DFT results

* (010)-oriented K$_2$CdSbH surface (P2$_1$/m, No. 11), film thickness 9.6 Å: HSEsol calculated band gap 1.90 eV
* FeIn2Se4 (I-4), Bi substituting for Fe, 1 in 5: r²SCAN lattice constant a 5.869 Å, lattice constant c 11.61 Å, mean distance from the doped site to its 4 nearest neighbours 2.828 Å, change in volume per atom 2.916 %
* (100)-oriented ZrCoGe surface (P4/nmm, No. 129), film thickness 7.6 Å: WC (remark: doubtful: it includes the strain energy of another functional's geometry) surface energy 2.30 J/m2
* Ta$_3$MoC$_2$ (P3m1, No. 156), neutral Ta vacancy (site 1 of 3), 24 atoms per supercell: PBEsol density of states within about 0.4 eV of the Fermi level 0.421 states/eV per atom
* Cd4ZnSeTe4 (Cm): MS0 (remark: doubtful: it includes the strain energy of another functional's geometry) formation energy -0.48 eV/atom
* Zr$_3$AlC$_2$ MAX phase (P6$_3$/mmc, No. 194): r²SCAN lattice constant a 3.335 Å, lattice constant c 19.94 Å; vs experiment: a = 3.326, c = 19.947 Å (powder XRD)
* Mg$_2$NiS$_2$O$_2$ (Cmmm, No. 65): PBEsol+SOC net magnetic moment 0.09 μB/atom
* Fe$_5$Ge$_3$ (C2/c, No. 15), Fe-site Co (site 1 of 3), sublattice concentration 1/20: PBEsol density of states within about 0.4 eV of the Fermi level 0.916 states/eV per atom, spin polarisation near the Fermi level -35.46 %, net spin moment of the cell 30.4 μB, largest spin moment on one atom 2.309 μB
* TaMo$_2$ (I4/mmm, No. 139), Mo-site Pb, sublattice concentration 1/18: r²SCAN density of states within about 0.4 eV of the Fermi level 0.563 states/eV per atom
* B4 ZnO, Zn-site Co, sublattice concentration 1/24: r²SCAN substitution energy 1.15 eV
* MgCd$_2$Hg$_4$Te$_7$ (P1, No. 1), Cd-site In (site 2 of 2), sublattice concentration 1/4: LDA (remark: doubtful: it includes the strain energy of another functional's geometry) substitution energy 0.52 eV
* (110)-oriented Fe$_4$Rh$_5$Zn surface (P4/mmm, No. 123), film thickness 8.4 Å: HSEsol net magnetic moment 1.85 μB/atom
* CaLa2Ir (R3m), Y substituting for La (site 1 of 2), 1 in 14: PBEsol density of states within about 0.4 eV of the Fermi level 1.019 states/eV per atom
* Sc$_8$Te (P$\bar{6}$2m, No. 189), neutral B interstitial defect, 27 atoms per supercell: PBEsol density of states within about 0.4 eV of the Fermi level 1.169 states/eV per atom
* W$_2$Pt$_4$Ni$_3$ (C2/m, No. 12): PBEsol volume 13.5 Å³/atom
* Zn4SiGe3O12 (R3): r²SCAN formation energy -1.83 eV/atom